First-principles data

Fe2AgS3 in Cmce, N substituting for S (4-fold site), 1 in 12
functional: r2SCAN+rVV10
density of states within about 0.4 eV of the Fermi level: 0.655 states/eV per atom

(0001) MnPt₃ surface in #194, d_slab = 6.8 Å
functional: DFT (r2SCAN)
calculated band gap: 0.00 eV

CoAg₃Al₃ in #160, neutral Ag vacancy (V_{Ag}) (site 1 of 3), calculated in a cell of 28 atoms
functional: DFT-PBEsol
mean outward shift of the defect site's first shell of neighbours: -0.005 Å

Ga₄Al₂P₃As₃ in #6, neutral Al-on-As antisite (Al_{As}) (site 1 of 3), calculated in a cell of 24 atoms
functional: DD-RSH-CAM
calculated widest gap near the Fermi level: 0.284 eV
calculated gap between filled and empty levels: 0.000 eV

Pt₂Al₃ in #164
functional: MEAM (force field)
volume: 16.2 Å³ per atom

BaAg2 in Cmmm, Li substituting for Ag, 1 in 16
functional: HSE12
remark: doubtful
density of states within about 0.4 eV of the Fermi level: 0.336 states/eV per atom

Pd₁₃Cu₃ in #38, neutral interstitial C (Cᵢ), calculated in a cell of 32 atoms
functional: hybrid DFT (HSE06)
density of states within about 0.4 eV of the Fermi level: 0.689 states/eV per atom

ordered AlP₀.₆₂₅Sb₀.₃₇₅ in #38, neutral Sb vacancy (V_{Sb}) (site 1 of 2), calculated in a cell of 32 atoms
functional: mTASK
net spin moment of the cell: 1 μB
largest spin moment on one atom: 0.124 μB

Rh3Ni4, (001) film, about 12 Å thick ({100} on the underlying cubic axes)
functional: HISS
calculated band gap: 0.00 eV

RhAuCuZn in #216
functional: r2SCAN+D3(BJ)+SOC
volume: 13.5 Å³ per atom

SrCo₅P₂ in #71
functional: DFT-PBEsol
transverse speed of sound in a polycrystal: 3.563 km/s
elastic Debye temperature: 505.4 K

In₂Si₂O₇ in #12, Mo substituting for In (Mo_{In}), substituted fraction x = 1/6
functional: DFT (r2SCAN)
net spin moment of the cell: 3 μB

HfV₂SnS₈ in #6, freestanding sheet, 2-layer stack
functional: BEEF-vdW
work function: 6.35 eV

ordered V₃Te₁.₅Se₀.₅ in #38
functional: rev-vdW-DF2
remark: doubtful: it relaxed to a cell whose proportions differ from the given one's by over 8%
formation energy: -0.28 eV per atom

V in #229, Co substitutional (Co_{V}), with 12.5% cobalt
functional: revTPSS
density of states within about 0.4 eV of the Fermi level: 1.299 states/eV per atom

ordered MoSe₁.₅Te₀.₅ in #187, Br substituting for Te (Br_{Te}), substituted fraction x = 1/6
functional: r2SCAN+D3(BJ)
calculated widest gap near the Fermi level: 0.570 eV
calculated gap between filled and empty levels: 0.000 eV
measured: MoSe1.5Te0.5 (alloy, P63/mmc): optical gap 1.42 eV (1 layer, photoluminescence peak)

(001) HfNb₂Sb surface in #63, d_slab = 5.3 Å
functional: r2SCAN+SOC
calculated band gap: 0.00 eV

MoVSe₂Te₂ in #6
functional: DFT (LDA)
density of states within about 0.4 eV of the Fermi level: 0.676 states/eV per atom
largest spin moment on one atom: 0.012 μB

Cs2TlTiCl6 in R-3, neutral Cl vacancy, 30-atom cell
functional: DFT-PBEsol
net spin moment of the cell: 4 μB
largest spin moment on one atom: 1.092 μB

CaMgPd₂Si₂ in #164, Zn substituting for Pd (Zn_{Pd}), substituted fraction x = 1/18
functional: hybrid DFT (HSE06)
density of states within about 0.4 eV of the Fermi level: 0.339 states/eV per atom

Ca2LaIr in Pnma, (100) surface, 3.8 Å film
functional: HSEsol
remark: doubtful: it includes the strain energy of another functional's geometry
surface energy: 0.66 J/m²

Zr2RhAu6 in C2/m, (001) surface, 12.5 Å film
functional: vdW-DF2
work function: 4.60 eV

CoAsO4 in C2/m
functional: DFT (LDA)
calculated band gap: 1.01 eV

RhNiCuGa, thin (110)-oriented layer, ≈8 Å thick, Cu → Mn substitution at the outermost Cu sites
functional: hybrid DFT (HSE06)
remark: doubtful
density of states within about 0.2 eV of the Fermi level: 0.346 states/eV per atom
spin polarisation near the Fermi level: -14.95 %